Computed values

Compound  Space group  System  Method  Result  experimental value
potassium hydrogen disilicate  C2/m  -  r2SCAN  net moment 0.0 μB per atom  -
NiSnF6  R-3  -  r2SCAN+U  volume 13 Å³ per atom  volume 13.18 Å³/atom (diffraction)
MnAl3  I4/mmm  (112) surface  r2SCAN  work function 4.2 eV  -
Rb2LiAlH6  P-3m1  -  r2SCAN  bulk modulus 20 GPa  -
elpasolite K2LiAlF6  -  -  HSE06  calculated least direct gap 10.22 eV  -
(021)-oriented TaPt3 surface  Pmmn  -  r2SCAN  work function 5.1 eV  -
CdP2  Pna21  -  r2SCAN  electronic permittivity by r2SCAN 8.75  CdP2 (tetragonal): electronic permittivity 8.1 (single crystal, in the basal plane, 300 K, infrared reflectivity oscillator fit)
NdNi2Bi2  P4/nmm  -  r2SCAN  energy of formation -0.4 eV per atom  -
Ti2InN MAX phase  -  -  r2SCAN+DMFT at 600 K with a fixed double counting, paramagnetic  paramagnet's gap by DMFT 0.0 eV; mass enhancement by DMFT 1.20; electronic heat capacity coefficient γ by DMFT, per formula unit 6.1 mJ/(mol K²); largest instantaneous local moment along one axis by DMFT 1.54 μB; paramagnet's largest lasting local moment along one axis by DMFT 0.10 μB  band gap 0 eV (Cr2AlC type, a metal, no gap)
NdRhIn2  Cmcm  -  PBEsol  bulk modulus 94 GPa  -
LiMnIrH6  Cm  -  r2SCAN  density 5.99 g/cm³; cohesive energy 3.23 eV/atom  -
UN2  Fm-3m  -  r2SCAN  density 12.12 g/cm³; energy above competing phases -37 meV/atom; cohesive energy 6.57 eV/atom  density 11.73 g/cm³ (face-centred cubic)
Ti3Si2  P4/mbm  -  anisotropic Eliashberg theory in r2SCAN  superconducting temperature by anisotropic Eliashberg theory in r2SCAN 0.0 K  -
(10-12)-oriented Ti2Mn4Al3 surface  P-3m1  -  r2SCAN  surface energy 1.9 J/m²  -
Fe5Al8  I-43m  -  r2SCAN  density 4.81 g/cm³; energy above competing phases 44 meV/atom; cohesive energy 4.21 eV/atom; states at Fermi level 0.39 per eV per atom  -
Na3Ca3AlAs4  P63mc  -  HSE06  calculated band gap 1.6 eV  -